Calculations on monoclinic H$_{2}$PPd$_{6}$ (No. 11) with DFT (r2SCAN) yield a bulk modulus K of 163 GPa.

With r2SCAN+rVV10, we obtain for orthorhombic nitryl fluoride (No. 63) a theoretical density of 2.08 g/cm^3, a signed distance to the hull of all other phases (positive above) of -136 meV/atom and a cohesive energy of 3.38 eV per atom. In experiments on NO2F (solid), the density is 1.92 g/cm³.

Calculations on NbCoSn (F-43m) with hybrid DFT (HSE06) yield a computed minimum direct energy gap of 1.68 eV.

Calculations on Ti5WO13 (P-1) with hybrid DFT (HSE06) yield a computed minimum direct energy gap of 3.79 eV, a computed electronic band gap E$_{g}$ with SOC included of 3.79 eV, a theoretical density of 5.25 g/cm^3 and a signed distance to the hull of all other phases (positive above) of 53 meV/atom.

Calculations on rhombohedral Al$_{3}$CuGeNi (No. 160) (spin-orbit: if heavy) with phonons alone in r2SCAN, at 300 K yield a phonon-limited electrical resistivity at 300 K (r2SCAN, including any spin-orbit correction) of 7.11 μΩ-cm and an electronic mean free path ℓ at T = 300 K from r²SCAN, with any spin–orbit coupling correction included of 15.0 nm.

With DFT (r2SCAN), we obtain for cubic N$_{3}$OSc$_{4}$ (No. 221) a reflectance difference between polarizations at 555 nm of 0 points.

Calculations on 4H-aluminum nitride with r2SCAN+rVV10 yield a cell volume per atom of 10 A^3/atom.

Calculations on tetragonal CoS$_{2}$Zn (No. 122) with DFT (r2SCAN) yield a formation energy of -0.7 eV per atom.

With DFT (r2SCAN), we obtain for monoclinic CaNb$_{4}$O$_{8}$ (No. 8) a modulus of rigidity of 98 GPa and a Young's modulus of 249 GPa.

Calculations on trigonal Ba$_{3}$IrO$_{9}$Sc$_{2}$ (No. 164) with DFT (r2SCAN) yield a bulk modulus K of 138 GPa.

With r2SCAN+U, we obtain for tetragonal Mo$_{2}$O$_{7}$Y$_{2}$ (No. 88) a formation energy of -3.0 eV per atom.

Calculations on monoclinic SSe$_{8}$ (No. 5) (wavelength: 580, thickness: 500, diameter: 5, bias: 0, gap: HSE06, bands: semilocal, shift: 0.2) with HSE06, with r2SCAN's spin-orbit correction and a shift set by hand (remark: with an input set by hand) yield a computed bandgap of the photodiode absorber of 1.70 eV.

With DFT (r2SCAN), we obtain for Cu3As (I-43d) a cell volume per atom of 14 A^3/atom. As measured, it has a volume of 13.91 Å³/atom (diffraction).

With r2SCAN+rVV10, we obtain for monoclinic Se$_{6}$Si$_{2}$SnZr (No. 5) a modulus of rigidity of 15 GPa and a Young's modulus of 38 GPa.

Calculations on monoclinic Cu$_{7}$Mn (No. 12) with r2SCAN+DMFT at 600 K with a fixed double counting yield a relative change in ρ at one-tenth of the assumed scattering rate of 11 %, a DMFT power factor in the paramagnetic state at 600 K of 4.0 μW/(cm K²) and an electronic thermal conductivity κ$_{e}$ in the paramagnetic state at 600 K from DMFT of 22.0 W/(m K).

Calculations on cubic Al$_{2}$BCY$_{6}$ (No. 225) with DFT (r2SCAN) yield a modulus of rigidity of 51 GPa and a Young's modulus of 123 GPa.

With hybrid DFT (HSE06), we obtain for PbBiS3Cl (C2/m) a computed minimum direct energy gap of 1.56 eV.

With DFT (r2SCAN), we obtain for Tc4Os4CN (P3m1) a modulus of rigidity of 235 GPa and a Young's modulus of 588 GPa.

With r2SCAN with independent particles and HSE06's gap, at long wavelengths, we obtain for rhombohedral Ba$_{3}$O$_{6}$SnZr (No. 167) an independent-particle birefringence Δn in the long-wavelength limit of 0.102 and a static refractive index in the independent-particle approximation of 2.18.

Calculations on KBaBiWO6 (P21/m) with DFT (r2SCAN) yield a cell volume per atom of 16 A^3/atom.

Calculations on monoclinic As$_{4}$Ga$_{4}$SZn (No. 8) with hybrid DFT (HSE06) yield a computed minimum direct energy gap of 1.60 eV.

Calculations on orthorhombic tellurium dioxide (No. 60) with hybrid DFT (HSE06) yield a computed bandgap energy of 3.8 eV. Experimentally, TeO2 (P41212) has an optical gap of 3.5 eV.

With r2SCAN+rVV10, we obtain for Bi3PdGe2Sb3O18 (P312) a modulus of rigidity of 72 GPa and a Young's modulus of 187 GPa.

With DFT (r2SCAN), we obtain for the (013) surface of Fe5IrB2 (Amm2) a surface energy per unit area of 2.7 J m-2.